Calculated properties

compound	space group	system	functional	remark	result	lab value
rocksalt lead telluride	Fm-3m, #225	under uniaxial strain of +2.4% in the [001] direction	DFT (LDA)	doubtful	average electronic part of the relative permittivity 32.07; n∞ (orientational average) 5.663	unstrained PbTe (Fm-3m): electronic permittivity = 32.8, refractive index = 5.5 (infrared)
cubic KTaO₃ (potassium tantalate)	Pm-3m, #221	-	DFT-PBE	-	average electronic part of the relative permittivity 5.481; n∞ (orientational average) 2.341; signed birefringence (nε − nω) 0.000	electronic permittivity = 4.592, refractive index = 2.24 (cubic perovskite, at 633 nm, 298 K)
t-hafnium oxide	-	+1.5% (001) biaxial strain	DFT-PBEsol	-	average electronic part of the relative permittivity 5.149	unstrained HfO2 (phase not stated): electronic permittivity = 4 (refractive index squared)
orthorhombic Ta₂O₅ (tantalum pentoxide)	Cmmm, #65	under uniaxial strain of +1% in the [010] direction	DFT-PBE	-	average electronic part of the relative permittivity 5.446; n∞ (orientational average) 2.334	unstrained Ta2O5 (phase not stated): electronic permittivity = 4.84 (from refractive index squared), refractive index = 2.27 (at 488 nm)
trigonal ordered MoSe₁.₅Te₀.₅	P3m1, #156	-1.5% (0001) biaxial strain	PBE+D3(BJ)	doubtful	average electronic part of the relative permittivity 15.68; n∞ (orientational average) 3.960	-
PbFCl-type zirconium oxysulfide	-	uniaxially strained by +3% along [110], zero transverse strain	DFT-PBEsol	doubtful	average electronic part of the relative permittivity 10.50; n∞ (orientational average) 3.240	-
trigonal YGaN₂	P3m1, #156	-	DFT-PBEsol	doubtful	average electronic part of the relative permittivity 7.381; n∞ (orientational average) 2.717	-
cubic BAs (boron arsenide)	F-43m, #216	lattice fixed to that of BP	DFT-PBEsol	-	average electronic part of the relative permittivity 9.404; n∞ (orientational average) 3.067; signed birefringence (nε − nω) 0.000	unstrained BAs (F-43m): refractive index = 3.29 (at 657 nm, Fabry-Perot interference)
tetragonal NaAgPdH₄	P4/nmm, #129	-	DFT-PBE	doubtful	average electronic part of the relative permittivity 5.588	-
trigonal ordered Cd₀.₂₅Zn₀.₇₅S₀.₇₅Se₀.₂₅	P3m1, #156	-	DFT-PBEsol	doubtful	average electronic part of the relative permittivity 6.505; n∞ (orientational average) 2.550	-
MgO	F-43m	-	DFT-PBEsol	doubtful	average electronic part of the relative permittivity 3.058; n∞ (orientational average) 1.749	MgO (Fm-3m): electronic permittivity = 3.01 (single crystal, two-oscillator Lorentz fit, IR reflectance dispersion analysis); MgO (fcc, Fm-3m): refractive index = 1.736 (at 589 nm)
WMoS2Se2	P-6m2	+0.75% uniaxial strain along [1-100]	PBE+D3(BJ)	doubtful	average electronic part of the relative permittivity 13.07; n∞ (orientational average) 3.616	-
cubic AlSb (aluminum antimonide)	F-43m, #216	-	DFT-PBE	doubtful	average electronic part of the relative permittivity 11.97; n∞ (orientational average) 3.460	electronic permittivity = 10.24 (cubic), refractive index = 3.445 (at the band-gap energy)
Sc3AlGaN5	Imm2	+2.25% biaxial strain in the (010) plane, other dimensions held	DFT-PBE	doubtful	average electronic part of the relative permittivity 9.218; n∞ (orientational average) 3.036	-
rocksalt barium oxide	Fm-3m, #225	-	DFT-PBE	-	average electronic part of the relative permittivity 4.176; n∞ (orientational average) 2.044; signed birefringence (nε − nω) 0.000	electronic permittivity = 3.83, refractive index = 1.883 (long-wavelength limit, n infinity)
Mg3Zn2S5	I4/mmm	-	DFT-PBEsol	doubtful	average electronic part of the relative permittivity 7.411; n∞ (orientational average) 2.722	-
tetragonal TiSi₂C₃	I-4m2, #119	-	DFT-PBE	doubtful	average electronic part of the relative permittivity 10.81	-
thortveitite-type magnesium pyroarsenate	C2/m, #12	under uniaxial strain of +1.6% in the [100] direction	DFT-PBEsol	-	average electronic part of the relative permittivity 3.247; n∞ (orientational average) 1.802	-
Ga2PAs	Pmn21	+2% biaxial strain in the (001) plane	DFT-PBEsol	doubtful	average electronic part of the relative permittivity 12.49; n∞ (orientational average) 3.535	-
tetragonal ordered AlAs₀.₂₅Sb₀.₇₅	I-42m, #121	-	DFT-PBEsol	doubtful	average electronic part of the relative permittivity 11.55; n∞ (orientational average) 3.399	-
sinoite (disilicon dinitride oxide)	-	-	DFT-PBE	-	average electronic part of the relative permittivity 3.362; n∞ (orientational average) 1.833	refractive index = 1.855 (at 589 nm, middle principal value)
tetragonal LiInSe₂ (lithium indium diselenide)	P-4m2, #115	-	DFT-PBEsol	doubtful	average electronic part of the relative permittivity 6.287; n∞ (orientational average) 2.507	LiInSe2 (Pna21): refractive index = 2.4758 (single crystal, at 600 nm, greatest principal value, as-grown crystal, n_Z)
rhombohedral ZnSnO₃ (zinc metastannate)	R3c, #161	+3% (0001) biaxial strain	DFT (LDA)	doubtful	average electronic part of the relative permittivity 5.679; n∞ (orientational average) 2.383	-
BaSiN2	R3m	-	PBE+D3(BJ)	doubtful	average electronic part of the relative permittivity 7.895; n∞ (orientational average) 2.810	-
rhombohedral cesium germanium iodide	-	+0.5% (11-20) biaxial strain	DFT-PBEsol	doubtful	average electronic part of the relative permittivity 7.787; n∞ (orientational average) 2.791	-
trigonal PbCdSeTe	P3m1, #156	-	DFT-PBEsol	doubtful	average electronic part of the relative permittivity 9.241; n∞ (orientational average) 3.040	-
GaSc3N4	Pmm2	-	DFT-PBE	doubtful	average electronic part of the relative permittivity 7.579; n∞ (orientational average) 2.753	-
cubic aluminum phosphide	-	-	DFT-r2SCAN	-	average electronic part of the relative permittivity 7.325; n∞ (orientational average) 2.707; signed birefringence (nε − nω) 0.000	electronic permittivity = 7.54, refractive index = 3 (zincblende, at 500 nm)
chalcopyrite MgSiSb₂	-	-	DFT-PBEsol	doubtful	average electronic part of the relative permittivity 13.33; n∞ (orientational average) 3.651	-
YSc2In2N5	Immm	-0.8% biaxial strain in the (001) plane	DFT-PBE	doubtful	average electronic part of the relative permittivity 10.09; n∞ (orientational average) 3.177	-
tetragonal CaC₂ (calcium carbide)	I4/mmm, #139	-	DFT-PBEsol	-	average electronic part of the relative permittivity 4.184; n∞ (orientational average) 2.046	refractive index = 1.75 (tetragonal, at 589 nm, single value)
monoclinic BaNaAgSnSe₄	C2, #5	pressure: 1 GPa	DFT-PBE	doubtful	average electronic part of the relative permittivity 6.957; n∞ (orientational average) 2.638	-